{"formula": "InTi2ScC", "sg": "P4/mmm, no. 123", "xc": "r2SCAN", "states at the Fermi level per eV per atom of its element (Sc 3d)": 0.45, "states at the Fermi level per eV per atom of its element (Ti 3d)": 0.92, "states at the Fermi level per eV per atom of its element (In 5s)": 0.001, "states at the Fermi level per eV per atom of its element (In 5p)": 0.018, "states at the Fermi level per eV per atom of its element (C 2p)": 0.046}
{"formula": "C11H13N5NiOS4", "sg": "P21, no. 4", "xc": "HSE06", "calculated band gap [eV]": 2.17}
{"formula": "C16H14N2O10", "sg": "P-1, no. 2", "xc": "r²SCAN+rVV10 shifted to the HSE06 gap", "refractive index at long wavelengths": 1.80, "electronic permittivity": 3.24, "refractive index at 589 nm": 1.88, "birefringence at long wavelengths": 0.488, "birefringence at 589 nm": 0.620, "Abbe number": 12}
{"formula": "BGSe", "sg": "Pc, no. 7", "xc": "r²SCAN+rVV10 shifted to the HSE06 gap", "refractive index at 589 nm (along b)": 2.67, "refractive index at 589 nm (perpendicular to the ab plane)": 2.71, "refractive index at 589 nm (along a)": 2.75, "experiment": "refractive index = 2.6436 (at 587.5 nm, middle principal value, 298 K, prism)"}
{"formula": "Fe5WV4", "sg": "P4/mmm, no. 123", "xc": "r2SCAN", "nearest neighbours (V–Fe) [Å]": 2.51, "nearest neighbours (W–Fe) [Å]": 2.62}
{"formula": "Zn7Au4Y3", "sg": "C2/m, no. 12", "xc": "r2SCAN", "nearest neighbours (Au–Zn) [Å]": 2.56, "nearest neighbours (Zn–Zn) [Å]": 2.59, "nearest neighbours (Y–Au) [Å]": 3.01, "nearest neighbours (Y–Zn) [Å]": 3.07}
{"formula": "NiMgF4", "sg": "Cmmm, no. 65", "xc": "r²SCAN+U", "mean field temperature [K]": 5.6, "Curie Weiss temperature [K]": -0.16}
{"formula": "KAsH", "sg": "C2/m, no. 12", "xc": "r2SCAN", "quadrupole coupling size (As) [MHz]": 272, "highest NQR line (As) [MHz]": 139, "field gradient Vzz (H) [×10²¹ V/m²]": 1.33, "field gradient's asymmetry (H)": 0.14, "quadrupole coupling size (H) [MHz]": 0.092, "highest NQR line (H) [MHz]": 0.072}
{"formula": "Sn2AuNi", "sg": "P-3m1, no. 164", "case": "119Sn Mössbauer resonance", "xc": "r2SCAN", "isomer shift against CaSnO3 or SnO2 (Sn) [mm/s]": 1.91, "quadrupole splitting (Sn) [mm/s]": -0.62, "field gradient Vzz (Sn) [×10²¹ V/m²]": 7.45, "field gradient's asymmetry (Sn)": 0.00}
{"formula": "CrPbCaCl6", "sg": "Cc, no. 9", "xc": "r²SCAN+U+rVV10", "formation energy [eV/atom]": -1.78}
{"formula": "Sn4Y3", "sg": "Cmcm, no. 63", "xc": "r2SCAN", "electrons per atom (filled shells, Y 4d)": 2.1, "band centre from the Fermi level (filled shells, Y 4d) [eV]": -1.94, "electrons per atom (filled shells, Sn 5s)": 1.4, "band centre from the Fermi level (filled shells, Sn 5s) [eV]": -7.38, "electrons per atom (filled shells, Sn 5p)": 2.9, "band centre from the Fermi level (filled shells, Sn 5p) [eV]": -2.46}
{"formula": "CuCo2F9", "sg": "C2", "xc": "r²SCAN+U", "electrons per atom (filled shells, Cu 3d)": 8.6, "band centre from the valence band top (filled shells, Cu 3d) [eV]": -4.81, "electrons per atom (filled shells, Co 3d)": 6.6, "band centre from the valence band top (filled shells, Co 3d) [eV]": -4.34, "electrons per atom (filled shells, F 2p)": 5.7, "band centre from the valence band top (filled shells, F 2p) [eV]": -2.11}
{"formula": "TiTaVIr", "sg": "F-43m", "xc": "r2SCAN", "states at Fermi level with spin-orbit coupling [per eV per atom]": 0.64, "cohesive energy with spin-orbit coupling [eV/atom]": 6.36}
{"formula": "Ca2MgPt4Ga3", "sg": "P-4m2", "xc": "r2SCAN", "states at the Fermi level [per eV per atom]": 0.35}
{"formula": "PbEuO2H2Br2", "sg": "Cm, no. 8", "xc": "r²SCAN+U", "mean spins with what they induce (Eu) [μB]": 6.99}
{"formula": "C14H10O2N2Cl2", "sg": "P-1, no. 2", "xc": "r²SCAN+rVV10", "distance to the next valence band [eV]": 0.15}